Computed values

tetragonal PtV (P4/mmm, no. 123), (101) slab, 19.8 Å thick film by PBEsol → vacuum work function 5.11 eV
tetragonal In6Pt4Ba (I-42m, no. 121), (001) slab, 14.9 Å thick film by r²SCAN → vacuum work function 3.97 eV
YZrP2 (R-3m), (10-10) surface, 8.8 Å film by rMS-RPBEl → vacuum work function 3.63 eV
Al2Cr, film, in (001) orientation,, t ≈ 12 Å, outermost Al atoms replaced with Ga by PBEsol → vacuum work function 4.61 eV
MgNiP (P4/nmm), (100) surface, 5.6 Å film by SCAN+rVV10 → vacuum work function 4.28 eV
IrRhNi2Al4, (11-20) film, about 8 Å thick ({110} on the underlying cubic axes), with Co for the outermost Al by PBEsol → vacuum work function 5.08 eV
tetragonal ordered SnAs0.8P0.2 (I4/mmm, no. 139), (100) slab, 8.0 Å thick film by LDA → vacuum work function 5.06 eV
Al2MnCr, film, in (110) orientation,, t ≈ 10 Å, outermost Al atoms replaced with Ga by r²SCAN (remark: doubtful) → vacuum work function 4.48 eV
Ru4RhNi (P3m1), (11-20) surface, 8.0 Å film by HSE06 → vacuum work function 4.38 eV
Ni2MnGa (I4/mmm), (100) surface, 7.5 Å film by PBEsol → vacuum work function 4.55 eV
rhombohedral CuRh3 (R-3m, no. 166), (11-20) slab, 13.3 Å thick film by r²SCAN → vacuum work function 4.59 eV
hexagonal Sn3Ni2 (P63/mmc, no. 194), (0001) slab, 6.2 Å thick film by HSE06 (remark: doubtful) → vacuum work function 3.74 eV
MgZrPdAg (F-43m), (110) surface, 4.6 Å film by r²SCAN → vacuum work function 4.01 eV
HfCu2 (P6/mmm), (10-11) surface, 6.7 Å film by HSE06 → vacuum work function 3.87 eV
orthorhombic Ga8Cu3Pd2 (Cmmm, no. 65), (010) slab, 18.4 Å thick film by optPBE-vdW → vacuum work function 4.57 eV
Ti4TaRu3Al2 (P4mm), (110) surface, 8.5 Å film by HSE06 → vacuum work function 4.54 eV
rhombohedral CuBa (R-3m, no. 166), (11-20) slab, 8.7 Å thick film by rev-vdW-DF2 → vacuum work function 2.66 eV [experiment: CuBa (P63/mmc): work function 2.5 eV]
orthorhombic Y3CTe (Cmcm, no. 63), (110) slab, 14.6 Å thick film by LDA → vacuum work function 3.17 eV
orthorhombic Nb3B4 (Immm, no. 71), (100) slab, 7.8 Å thick film by PBEsol → vacuum work function 4.08 eV [experiment: Nb3B4 (Immm): work function 3.88 eV (extrapolated to 0 K from linear high-temperature dependence)]
tetragonal Ni2CoMn (I4/mmm, no. 139), (100) slab, 3.5 Å thick film by r²SCAN → vacuum work function 4.32 eV
rhombohedral TaHf2Se6 (R-3, no. 148), two-dimensional crystal, 1L nanosheet by vdW-DF-C09 → vacuum work function 5.07 eV
cubic MoNaF6 (Fm-3m, no. 225), (001) slab, 12.5 Å thick film by PBEsol → vacuum work function 5.47 eV
Au2AgCuIn (R3m), (11-20) surface, 4.5 Å film by r²SCAN → vacuum work function 4.63 eV
YInSe3 (P3m1), sheet, 3 layers by LDA (remark: doubtful) → vacuum work function 6.92 eV
orthorhombic YGe3 (Cmcm, no. 63), (110) slab, 7.8 Å thick film by PBEsol → vacuum work function 3.24 eV
Sn3GeS4Se4, Cl_S defect (site 3 of 4) in a sheet, 1 out of 12 by r²SCAN (remark: doubtful) → vacuum work function 5.37 eV
orthorhombic MnCr5Ta6 (Immm, no. 71), (001) slab, 6.5 Å thick film by rMS-RPBEl → vacuum work function 4.50 eV
cubic GaMn2W (Fm-3m, no. 225), (110) slab, 6.2 Å thick film by PBEsol → vacuum work function 4.85 eV
tetragonal NiScMg (P4/mmm, no. 123), (110) slab, 4.5 Å thick film by PBEsol → vacuum work function 3.57 eV
TiCu2Al (P63/mmc), (10-10) surface, 7.1 Å film by PBEsol → vacuum work function 4.10 eV
Fe3Co2Pt4 (C2/m), (100) surface, 7.9 Å film by BLYP → vacuum work function 3.95 eV
IrSc2Mg, film, in (110) orientation,, ≈9-Å-thick layer, indices in the ordered crystal's lattice basis by HSE06 → vacuum work function 3.69 eV